First-principles data

We ran PBE+D3(BJ) on ordered In0.5Ga0.5S in P-6m2, #187 and found that its volumetric mass density is 4.344 g/cm^3, its mean distance to the closest neighbouring atom is 2.440 Å, its a is 3.726 Å, its c is 15.81 Å and its average S-site bond length (3 nearest neighbors) is 2.440 Å.
We ran rSCAN on ordered Sn0.25Ge0.25Si0.5O2 in Imm2, #44 and found that its average electron effective mass is 0.33 m0.
We ran WC on ordered CdSe0.25Te0.75 in Pmm2, #25 (biaxially strained by -4.5% in the (100) plane, cell otherwise fixed) and found that its average electron effective mass is 0.06 m0.
When LaPrZn6Si4 in P6/mmm (-2.4% biaxial strain in the (0001) plane) is calculated with r²SCAN, the magnetic moment per atom is 0.22 Bohr magnetons per atom.
We ran PBEsol on GePbCSn in P3m1 (+3% biaxial strain in the (0001) plane) and found that its N(E) within ~0.2 eV of EF is 0.233 states/eV per atom, its strain energy is 15.61 meV atom⁻¹ and its half-trace of the in-plane stress tensor (compression negative) is 3.588 GPa.
We ran LDA on NaCl-type indium monoselenide (remark: doubtful: it includes the strain energy of another functional's geometry) and found that its ΔHf is -0.44 eV atom⁻¹. Measurements on InSe (R3m) find a formation enthalpy of -118 kJ/mol (powder, 298 K, standard enthalpy from Barin's thermochemical tables).
When CdSe in Fm-3m (started as rocksalt) is calculated with PBE+D3(BJ), the a is 5.653 Å, the volumetric mass density is 7.036 g/cm^3, the mean distance to the closest neighbouring atom is 2.827 Å and the minimum distance from Cd to any other atom is 2.827 Å. As measured, CdSe (cadmoselite, wurtzite type, P63mc) has a density of 5.66 g/cm³ (X-ray density).
When TiV intermetallic in Pmmn, #59 is calculated with PBE (remark: doubtful: it includes the strain energy of another functional's geometry), the ΔHf is 0.16 eV atom⁻¹.
We ran r²SCAN on Co2Ni3Cu2 intermetallic in Cm, #8 (remark: doubtful: it includes the strain energy of another functional's geometry) and found that its ΔHf is 0.06 eV atom⁻¹.
When CaCu5-type GdCo5 (ε = -4.5% along [0001], all other strain components zero) is calculated with PBE, the N(E) within ~0.2 eV of EF is 1.671 states/eV per atom, the spin polarization near the Fermi level is -74.44 %, the largest atomic spin magnetic moment is 6.639 μ_B, the strain energy is 24.87 meV atom⁻¹ and the uniaxial normal stress (compression negative) is -13.21 GPa.
When calcium fluoride in Fm-3m, #225 (ε = +1% along [001], all other strain components zero) is calculated with PBE, the frequency of the lowest Γ-point optical mode (negative values denote imaginary frequencies) is 227.1 cm-1.
When the lanthanum platinum germanide LaPtGe in I4_1md, #109 is calculated with PBE, the N(E) within ~0.2 eV of EF is 0.630 states/eV per atom.